Simulation summary

We ran DFT-PBEsol on TiCu2 (#191) (remark: without LO-TO splitting) and found that its ω_max(Γ) is 249 cm^-1.
We ran DFT-PBEsol on Ta2WCO2 (#38) and found that its wavenumber of the lowest-lying optical phonon at the Brillouin zone centre (negative if imaginary) is -105.4 cm^-1.
When YTiSi (#129) is calculated with hybrid DFT (HSE06), the V/N is 20.4 Å3/atom.
We ran hybrid DFT (HSE06) on LiNi7 (#225) (at the lattice parameters of PtNi7) and found that its wavenumber of the lowest-lying optical phonon at the Brillouin zone centre (negative if imaginary) is 120.7 cm^-1.
We ran HISS on CdHgS2 (P-4m2) (4 + 4 superlattice) and found that its theoretical bandgap is 1.40 eV.
When InGa2P3 (#119) is calculated with DFT-PBEsol (remark: without LO-TO splitting), the ω_max(Γ) is 357 cm^-1.
We ran AM05 on V6AlZn (Pm-3) (remark: doubtful: it includes the strain energy of another functional's geometry) and found that its heat of formation is -0.05 eV per atom.
We ran DFT-PBEsol on Zn3CdC4N8 (#166) and found that its effective mass of electrons is 0.68 m_e.
When BaAlGaSe4 (Ama2) (-1.5% uniaxial strain along [001]) is calculated with DD-RSH-CAM, the theoretical bandgap is 3.98 eV.
When ZnCrO4 (P2/c) is calculated with DFT (r2SCAN), the V/N is 9.9 Å3/atom.
We ran DFT-PBEsol on Hf3Pt2 (#164) and found that its B_0 is 144 GPa.
We ran DFT-PBEsol on ordered Hg0.125Zn0.875Se (#156) and found that its hole effective mass (harmonic mean over directions) is 0.239 m_e, its G_H is 26.00 GPa, its aggregate Young's modulus Y (VRH) is 68.51 GPa, its C11 is 97.91 GPa and its C12 is 47.51 GPa.
We ran HSE12 on elpasolite Cs2KCuF6 (biaxial ε_∥ = -1.6%, (111) plane) and found that its theoretical bandgap is 5.09 eV.
When Y6BiO12 (#148) (-1.6% axial strain in the [0001] direction) is calculated with r2SCAN+SOC, the DOS within ~0.4 eV of E_F is 0.572 states/eV per atom, the elastic strain energy is 2.391 meV/atom and the uniaxial stress (tension positive) is -3.461 GPa.
When NaBaSF (P4/nmm) is calculated with DFT (r2SCAN), the hole effective mass (harmonic mean over directions) is 1.282 m_e.
When Ga3PAsSb (#156) is calculated with HISS, the effective mass of electrons is 0.16 m_e.
When KLaO2 (#194) is calculated with DFT (r2SCAN) (remark: without LO-TO splitting), the ω_max(Γ) is 443 cm^-1.
We ran DFT (r2SCAN) on La2LuScO6 (P21/c) and found that its wavenumber of the lowest-lying optical phonon at the Brillouin zone centre (negative if imaginary) is 81.36 cm^-1, its average ε_∞ is 4.496 and its orientationally averaged refractive index in the long-wavelength limit is 2.120.
We ran hybrid DFT (HSE06) on ordered In0.5Al0.5N (#160) (remark: without LO-TO splitting) and found that its ω_max(Γ) is 798 cm^-1.
We ran DFT (r2SCAN) on ordered MgSe0.5Te0.5 (#166) and found that its V/N is 23.3 Å3/atom.
When Ag3SbSe3 (R3c) is calculated with hybrid DFT (HSE06), the V/N is 26.0 Å3/atom.
We ran optB88-vdW on Al3PAsSb (#21) and found that its effective mass of electrons is 0.32 m_e.
We ran r2SCAN+rVV10 on chalcostibite copper antimony disulphide (+3% axial strain in the [100] direction) and found that its elastic strain energy is 5.758 meV/atom and its uniaxial stress (tension positive) is 2.962 GPa.
When 3R-ScCuO2 (biaxial ε_∥ = +1%, (11-20) plane) is calculated with r2SCAN0, the V/N is 12.8 Å3/atom. When unstrained ScCuO2 (R-3m) is measured, the volume is 12.75 Å³/atom (diffraction).
When InGa4P5 (I-4m2) is calculated with DFT (r2SCAN), the wavenumber of the lowest-lying optical phonon at the Brillouin zone centre (negative if imaginary) is 65.87 cm^-1, the average ε_∞ is 9.492 and the orientationally averaged refractive index in the long-wavelength limit is 3.081.
We ran hybrid DFT (HSE06) on ZnTlAlS3Te (P1) and found that its calculated density is 4.830 g/cm³, its mean NN distance is 2.377 angstrom, its lattice parameter a is 5.501 angstrom, its b-axis lattice constant is 5.565 angstrom, its length of lattice vector c is 6.833 angstrom and its average distance d_avg from S to the 3 nearest atoms is 2.406 angstrom.
When Sr2IrCuC (#123) is calculated with MACE-MPA-0 (machine-learned potential), the V/N is 23.6 Å3/atom.
When MoPtAl2 (P4/mmm) is calculated with rSCAN, the theoretical bandgap is 0.00 eV.
We ran mBEEF on TaNi2P2 (#164) and found that its V/N is 13.2 Å3/atom.
We ran PET-OMat-S+D3(BJ) (machine-learned potential) on Sr2H4SeS3 (#8) (-2% axial strain in the [001] direction) (remark: without LO-TO splitting) and found that its ω_max(Γ) is 2615 cm^-1.
When AlB2-type zirconium boride (#191) (-2.4% strain along [1-100], no Poisson relaxation) is calculated with DFT (r2SCAN), the DOS within ~0.2 eV of E_F is 0.092 states/eV per atom, the elastic strain energy is 11.27 meV/atom and the uniaxial stress (tension positive) is -15.05 GPa.
When KAlSiO4 (#82) (biaxial ε_∥ = +2.4%, (110) plane) is calculated with DFT-PBEsol, the wavenumber of the lowest-lying optical phonon at the Brillouin zone centre (negative if imaginary) is 70.33 cm^-1, the average ε_∞ is 2.359 and the orientationally averaged refractive index in the long-wavelength limit is 1.536. Measurements on unstrained KAlSiO4 (kalsilite, P63) find a refractive index of 1.54 (at 589 nm, anisotropic crystal).